compound, symmetry, case, theory, remark, result, lab value
La2O3, R-3c, "(0001) surface, 5.1 Å film", MGGAC, -, ionization energy 3.62 eV, -
Tl2Cu2HfS4, C2/m, -, r2SCAN, -, lattice constant a 13.83 Å; b-axis length 3.759 Å; unit cell dimension c 7.691 Å; theoretical density 7.394 g/cm3; mean nearest-neighbor separation 2.519 Å; lattice parameter β (conventional cell) 108.9 °, -
NbRh, Pmma, -, PET-MAD-S 1.6 (machine-learned potential), -, volume 15.7 Å3/atom, NbRh (P4/mmm): volume 15.38 Å³/atom (diffraction)
scheelite-type CaMoO4, I41/a, -, AM05, -, computed maximum gap around the Fermi energy 3.564 eV; computed energy gap between occupied and unoccupied states 3.564 eV, "band gap 4.76 eV (single crystal, optical absorption edge)"
BaCaCuO3, C2/m, -, r2SCAN, -, lattice constant a 12.96 Å; b-axis length 3.923 Å; unit cell dimension c 7.145 Å; theoretical density 5.483 g/cm3; mean nearest-neighbor separation 2.113 Å; lattice parameter β (conventional cell) 105.5 °, -
InMnF3 (100) surface, Ama2, thickness t = 8.1 Å, BEEF-vdW, not the ground state, maximum atom-resolved spin moment 4.549 μ_B, -
Ge4P5N3, R3, -, PBEsol, -, DOS within ~0.4 eV of EF 0.216 states/eV per atom, -
ZnVO3 (010) surface, Cmcm, thickness t = 10.2 Å, PBEsol, -, γ_surf 0.75 J/m², -
ReFeP (010) surface, Pnma, thickness t = 3.7 Å, PBEsol+DMFT, -, largest persistent d-electron local moment in the paramagnet 2.033 μ_B; maximum instantaneous local moment of a d shell 2.431 μ_B, -
Ca4Sb2N (100) surface, I4/mmm, thickness t = 7.1 Å, PBEsol, -, WF 3.40 eV, -
Sr2SbBr (001) surface, I41/amd, thickness t = 10.0 Å, HSE06, -, computed bandgap 1.77 eV, -
K2ScTlI6, R3, -, PBEsol, -, lattice constant a 8.427 Å; unit cell dimension c 20.97 Å, -
RhPdCuIn, F-43m, -, PBEsol, -, Hill-averaged Poisson ratio 0.354, -
ZrCu2Zn, Fm-3m, "(110) surface, 10.8 Å film", r2SCAN+D3(BJ), -, DOS within ~0.2 eV of EF 0.420 states/eV per atom, -
Ca2PdAu, -, "(110) film, about 10 Å thick, with Sc for the outermost Ca", PBEsol, -, DOS within ~0.2 eV of EF 0.828 states/eV per atom, -
Fr2RbNbTe4 (100) surface, I-42m, thickness t = 9.2 Å, HSEsol, "doubtful: the cells may differ in a second way, such as a distortion that only some of them made, so their differences needn't come from the stated change", electron affinity 3.31 eV, -